First-principles data

| Crystal | Space group | System | Theory | Remark | Result | expt. |
|---|---|---|---|---|---|---|
| AuSi (gold silicide) | Pnma | - | r2SCAN+rVV10 | - | formation energy 0.14 eV per atom | - |
| Ta-Mn-Fe compound Ta3MnFe8 | R3m | (10-17) slab | r2SCAN meta-GGA | - | surface formation energy 2.84 J m⁻² | - |
| LiAsN2 | Pna21 | - | r2SCAN meta-GGA | - | high-frequency dielectric constant ε∞ (r2SCAN) 4.61 | - |
| C40 CrSi2 | P6222 | - | HSE06 hybrid DFT | - | calculated Eg (direct) 1.62 eV | smallest direct gap = 0.67 eV (optical absorption) |
| Sc2Zr3N4 | P-3m1 | interstitial P | r2SCAN meta-GGA | - | E_bind (single P interstitial) 1.61 eV; volume occupied by a single inserted P atom 14.7 Å3; change in the cell's net magnetic moment due to a single phosphorus interstitial -3.7 μB | - |
| CaIn2O4 (calcium indium oxide) | Pnma | - | HSE06 hybrid DFT | - | calculated Eg (direct) 3.53 eV; calculated fundamental gap including spin–orbit effects 3.53 eV | band gap = 3.88 eV (orthorhombic, powder, diffuse reflectance), band gap = 3.2 eV (powder, approximate, RuO2-loaded photocatalyst) |
| Zr3N (zirconium nitride) | P63/mmc | (21-30) slab | r2SCAN meta-GGA | perhaps lowered by a distortion | surface formation energy 1.89 J m⁻² | - |
| Ag2HgSnSe4 (silver mercury tin selenide) | I-4 | (132) slab | r2SCAN+rVV10 | perhaps lowered by a distortion | surface formation energy 0.46 J m⁻² | - |
| NbVMo2B4 (niobium vanadium molybdenum boride) | Amm2 | - | r2SCAN meta-GGA | - | density 7.67 g/cm^3; energy relative to competing phases 17 meV per atom; cohesive energy 6.59 eV per atom; DOS(EF) 0.44 per eV per atom | - |
| Ba3MgRu2O9 (barium magnesium ruthenium oxide) | P63/mmc | (10-12) slab | r2SCAN meta-GGA | - | surface formation energy 1.14 J m⁻² | - |
| Pb2P2O7 | P-1 | gap: HSE06, wavelength: 589, thickness: 500 | r2SCAN meta-GGA | - | calculated EP at the smallest direct gap 0.03 eV | - |
| Be35MoO36 (beryllium molybdenum oxide) | P3m1 | - | r2SCAN meta-GGA | - | formation energy -2.84 eV per atom | - |
| AcPdSi (actinium palladium silicide) | P63/mmc | - | r2SCAN meta-GGA | - | magnetic moment per atom 0.00 Bohr magnetons per atom | - |
| (100) orthorhombic MgGeN2 surface | Pna21 | - | GGA-PBEsol | - | surface formation energy 1.75 J m⁻² | - |
| ZrP2O7 | Pnnm | - | DD-r2SCANH with spin-orbit coupling | - | calculated bandgap energy 8.50 eV | - |
| YSb3Te6 | P21/m | - | r2SCAN+rVV10 | - | atomic volume 33.5 Å^3/atom | - |
| Mn3P2O8 | P21/c | - | r2SCAN+rVV10 | - | formation energy -2.35 eV per atom | Mn3P2O8 (phase not stated): formation enthalpy = -2.57 eV/atom (298 K, precipitated) |
| αII-VO5P | - | - | HSE06 hybrid DFT | - | calculated Eg (direct) 3.72 eV | - |
| Sr2MnAs2 (strontium manganese arsenide) | Cmc21 | face: (0 1 0) | r2SCAN+rVV10, with faces that a learned potential relaxed and DFT didn't | - | formation energy of a 5 nm nanoparticle from MLIP-relaxed slabs (no DFT relaxation) -0.972 eV per atom | - |
| (101) K3TaO8 surface | I-42m | - | r2SCAN meta-GGA | perhaps lowered by a distortion | surface formation energy 0.60 J m⁻² | - |
| ullmannite-type PdSbTe | - | face: (1 0 0) | r2SCAN meta-GGA | on (100) | potential of zero charge (r2SCAN) 0.02 V; double-layer capacitance (r2SCAN) 14.3 μF/cm² | - |
| SbAs2TeSe2 | P-3m1 | (0001) surface | r2SCAN+D4 | - | surface formation energy 0.14 J m⁻² | - |
| YIn3S6 (yttrium indium sulfide) | P21/m | - | r2SCAN+rVV10, quasi-harmonic to first order | - | r2SCAN-calculated average linear thermal expansivity at T = 300 K 11.4 ppm/°C; mean αL (r²SCAN, 300–1000 K) 12.1 ppm/°C; average Grüneisen parameter at 300 K (r2SCAN) 1.41; αV BT (300 K, r²SCAN) 2.49 MPa/K | - |
| Hf4AuC2N | R-3m | - | GGA-PBEsol | - | G-modulus 127 GPa; modulus of elasticity in tension 318 GPa | - |